Computed values

Na2MoO4 (Fd-3m) by HSE06 hybrid DFT → calculated VBM–CBM gap 6.14 eV; vs expt.: optical gap 4.57 eV (absorption edge from [F(R)hv]^2 plot, UV-Vis diffuse reflectance)
Ba2YGaTe5 (barium yttrium gallium telluride) (Cmc21, No. 36) by HSE06 hybrid DFT → calculated VBM–CBM gap 1.17 eV; vs expt.: band gap 1.08 eV (powder, diffuse reflectance)
orthorhombic SrPbO3 (Pnma), on the r2SCAN structure by PBEsol-1/2 → calculated VBM–CBM gap 1.60 eV; vs expt.: band gap 1.76 eV (optical)
CsGeI3 (R3m, No. 160), after r2SCAN+rVV10 structural relaxation by DD-r2SCANH with spin-orbit coupling → calculated VBM–CBM gap 1.18 eV; vs expt.: band gap 1.63 eV